DFT results

Measurements on CePt (Cmcm) find a formation enthalpy of -1.076 eV/atom (298 K, high temperature calorimetry). MACE-MPA-0 (a learned potential that was trained on PBE), at its own relaxed structure and not DFT's gives CePt in No. 63 a ΔEf of -1.1 eV per atom.
optB88-vdW gives NaOsO3 in Pnma a ΔEf of -1.5 eV per atom.
Experiment gives NbFe2 (P63/mmc) a formation enthalpy of -14.7 kcal/mol (298 K). MS2 predicts that C14 Laves phase NbFe2 has a ΔEf of -0.1 eV per atom.
revTPSS predicts that CsBi4Te6 in No. 12 has a ΔEf of -0.4 eV per atom.
DFT-PBE predicts that Cs3Bi2I6Cl3 in P-3m1 has a ΔEf of -1.2 eV per atom.
Measurements on K2Se (Fm-3m) find a formation enthalpy of -375 kJ/mol (cubic). PBE0 gives antifluorite K2Se in Fm-3m a ΔEf of -1.2 eV per atom.
Experiment gives PbTiO3 (P4mm) a formation enthalpy of -1198.7 kJ/mol (macedonite, 298.15 K). RPBE gives macedonite (PbTiO3) (remark: it relaxed far from the starting structure) a ΔEf of -2.2 eV per atom.
Measurements on K2O (Fm-3m) find a formation enthalpy of -363 kJ/mol, or -1.25 eV/atom (cubic). PET-MAD (a learned potential that was trained on r²SCAN), at its own relaxed structure and not DFT's predicts that antifluorite K2O has a ΔEf of -1.2 eV per atom.
PBE0 predicts that Li2PbGeS4 in I-42m has a ΔEf of -0.9 eV per atom.
r²SCAN+D3 predicts that thortveitite-type Mn2P2O7 in C2/m (remark: D3 may have made this false) has a ΔEf of -2.4 eV per atom.
Experimentally, TaB2 (P6/mmm) has a formation enthalpy of -52 kcal/mol, or -0.752 eV/atom (hexagonal). RPBE gives AlB2-type TaB2 in No. 191 a ΔEf of -0.6 eV per atom.
Measurements on MnCl2 (R-3m) find a formation enthalpy of -481.4 kJ/mol (298 K, quoted from the National Bureau of Standards tables). DFT-HSE06 predicts that scacchite (MnCl2) in No. 166 has a ΔEf of -1.6 eV per atom.
In experiments on MgI2 (P-3m1), the formation enthalpy is -368.5 kJ/mol (powder, 298 K, solution calorimetry). revPBE+D3 predicts that CdI2-type MgI2 has a ΔEf of -1.1 eV per atom.
When Co2TiSn (Fm-3m) is measured, the formation enthalpy is -154 kJ/mol, or -0.398 eV/atom (powder, 298 K, high-temperature direct synthesis calorimetry). BEEF-vdW gives Heusler Co2TiSn in Fm-3m a ΔEf of -0.3 eV per atom.
vdW-DF2 predicts that Ba2V2Te2O11 in No. 11 has a ΔEf of -2.4 eV per atom.
Experiment gives SrO (Fm-3m) a formation enthalpy of -592 kJ/mol (298 K, Kubaschewski thermochemical tables). MACE-MPA-0 (a learned potential that was trained on PBE), at its own relaxed structure and not DFT's predicts that NaCl-type SrO has a ΔEf of -2.7 eV per atom.
Experiment gives Na2B8O13 (P21/c) a formation enthalpy of -1413.2 kcal/mol (298 K). vdW-DF3-opt2 predicts that Na2B8O13 in No. 14 has a ΔEf of -2.5 eV per atom.
rVV10 gives NaCeP2Se6 in No. 14 a ΔEf of -0.7 eV per atom.
DFT-PBEsol predicts that NaYbS2 in No. 166 has a ΔEf of -1.6 eV per atom.
revTPSS gives SrBi2O6 in No. 162 a ΔEf of -1.4 eV per atom.
When LaC2 (I4/mmm) is measured, the formation enthalpy is -17 kcal/mol, or -0.246 eV/atom (298 K). vdW-DF2 predicts that tetragonal LaC2 has a ΔEf of -0.4 eV per atom.
In experiments on ZrPt (Cmcm), the formation enthalpy is -190 kJ/mol. HSE06, corrected for spin-orbit coupling gives B33 ZrPt a ΔEf of -1.2 eV per atom.
As measured, Sc2Co (I4/mcm) has a formation enthalpy of -80.2 kJ/mol (give or take 0.02, by direct synthesis calorimetry). vdW-DF-cx gives Sc2Co in No. 140 a ΔEf of -0.3 eV per atom.
Experimentally, CeS (Fm-3m) has a formation enthalpy of -459.4 kJ/mol, or -2.381 eV/atom (298 K). RPBE predicts that rock-salt CeS has a ΔEf of -2.0 eV per atom.